According to GFN1-xTB (tight binding), cubic aluminum phosphide (uniaxial strain ∥ [111]: +3.6%, transverse dimensions constant) has an energy relative to the unstrained cell of 10.90 meV/atom and a uniaxial stress, positive in tension of 4.397 GPa.
According to PET-OMat-S (machine-learned potential), Ag4CaAs2 (R-3m) has a shear modulus (Hill average) of 18.11 GPa, a Young's modulus (Hill average) of 49.65 GPa, an elastic constant C11 of 116.5 GPa, an elastic constant C12 of 64.48 GPa, an elastic constant C13 of 36.91 GPa and an elastic constant C33 of 83.61 GPa.
According to PET-MAD-S 1.6 (machine-learned potential), trigonal K2LaAgI6 (P-3m1) has a lowest optical phonon at the zone centre (negative if imaginary) of -33.34 cm⁻¹.
According to HSE06, cubic ZrIrAuAl (F-43m) has a lowest optical phonon at the zone centre (negative if imaginary) of -35.22 cm⁻¹.
At the r2SCAN level, hexagonal Mg3ZnO4 (P-6m2) shows a lattice constant a of 3.477 Å, a lattice constant c of 8.440 Å, a density of 3.802 g/cm³, a mean distance to the nearest neighbour of 2.007 Å, a shortest distance from O to its first shell of neighbours of 2.007 Å and a longest distance from O to its first shell of neighbours of 2.141 Å.
According to MACE-MPA-0 (machine-learned potential), Zr2GeC (R3m) has a lowest optical phonon at the zone centre (negative if imaginary) of 95.48 cm⁻¹.
At the r²SCAN+D3(BJ)-ATM level, monoclinic Sr2ZrTiO6 (C2/m) (ε_biax = -0.8% in the (001) plane) shows an energy relative to the unstrained cell of 1.637 meV/atom and a mean in-plane stress, positive in tension of -2.574 GPa.
At the r2SCAN level, hexagonal YPd2Al3 (P6/mmm) (ε_biax = +3% in the (10-10) plane, all other strains zero) shows a lowest optical phonon at the zone centre (negative if imaginary) of 108.1 cm⁻¹.
When Cu3AsSe4 (I-42m) is measured, the formation enthalpy is -150 kJ/mol (at 298 K, by electromotive force measurements). According to r²SCAN-L, Cu3AsSe4 (P-43m) has a formation energy of -0.16 eV/atom.
According to r2SCAN, Pt2Mo-type VNi2 (Immm) (-2.4% biaxial strain in the (001) plane) has a longest distance from Ni to its first shell of neighbours of 2.571 Å and a strain normal to the (001) plane of 1.904 %.
According to LDA, rhombohedral CdHg4SeTe4 (R3m) (ε_biax = +4.5% in the (11-20) plane, all other strains zero) has an energy relative to the unstrained cell of 44.23 meV/atom and a mean in-plane stress, positive in tension of 4.378 GPa.
At the rev-vdW-DF2 level, orthorhombic Ti2AgB2 (Cmmm) shows a density of states within about 0.2 eV of the Fermi level of 0.522 states/eV per atom.
According to r²SCAN+rVV10, orthorhombic TaCr2N (Cmmm) has a formation energy of -0.36 eV/atom.
At the r2SCAN level, RbLiMgCl4 (I4mm) shows a lowest optical phonon at the zone centre (negative if imaginary) of -159.4 cm⁻¹, a mean electronic relative permittivity of 2.434, a long-wavelength refractive index (mean over directions) of 1.560 and a birefringence (extraordinary less ordinary index) of -0.017.
At the B3PW91 level, trigonal MgCd3Te4 (P3m1) (using the MgZn3Te4 cell parameters) shows a calculated smallest direct gap of 2.629 eV.
According to r2SCAN, tetragonal TaTiGe (I4/mmm) (remark: without LO-TO splitting) has a highest zone-center phonon frequency of 392 cm-1.
At the r2SCAN level, tetragonal HfNb2O4 (I41/amd) (using the HfV2O4 cell parameters) shows a mean distance to the nearest neighbour of 2.080 Å and a mean distance from the Nb site to its 6 nearest neighbours of 2.175 Å.
At the HSE06 level, Nb2HfC3 (Immm) (on the lattice of Nb2TiC3) shows a density of states within about 0.2 eV of the Fermi level of 0.237 states/eV per atom.
According to HSE06, rhombohedral AlGa3P3As (R3m) has a calculated smallest direct gap of 2.272 eV.
At the HSE06 level, monoclinic CsRb2Ir3S6 (Cm) (remark: without LO-TO splitting) shows a highest zone-center phonon frequency of 374 cm-1.
According to PBEsol, monoclinic Cd2Zn3Se3TeS (Cm) has a formation energy of -0.58 eV/atom.
At the GFN1-xTB (tight binding) level, trigonal GeSiC (P3m1) shows a volume of 15.4 Å³/atom.
At the rMS-RPBEl level, A15 Nb3Ir shows a density of states within about 0.4 eV of the Fermi level of 0.722 states/eV per atom.
According to PBEsol, orthorhombic InBiO4 (Cmmm) (ε_biax = +1.5% in the (001) plane, all other strains zero) (remark: without LO-TO splitting) has a highest zone-center phonon frequency of 620 cm-1.
According to AM05, trigonal NbTi2RuN4 (P3m1) (using the NbMo2RuN4 cell parameters) has a calculated band gap of 0.00 eV.
At the LDA level, tetragonal Tl2AlGaS4 (I-42m) shows a volume of 22.8 Å³/atom.
According to PBEsol, trigonal GaSnSb (P-3m1) (-1.5% strain applied along the [1-100] axis) has a volume of 30.7 Å³/atom.
At the r2SCAN level, kesterite Li2CuPS4 shows a calculated smallest direct gap of 2.393 eV.
At the r²SCAN+rVV10 level, orthorhombic Ni2In3Sn (Fmm2) shows a density of states within about 0.4 eV of the Fermi level of 0.464 states/eV per atom.
According to PBEsol+D3(BJ), monoclinic KHBrI (Pm) has a mean electron effective mass of 0.36 m_e.
According to PET-OMat-S+D3(BJ) (machine-learned potential), orthorhombic Zn5S2Te3 (Imm2) (remark: without LO-TO splitting) has a highest zone-center phonon frequency of 301 cm-1.
When SiC (3C, F-43m) at ambient pressure is measured, the smallest direct gap is 6.0 eV (298 K). At the r²SCAN50 level, SiC (Pnnm) (at 9 GPa) shows a calculated smallest direct gap of 5.366 eV.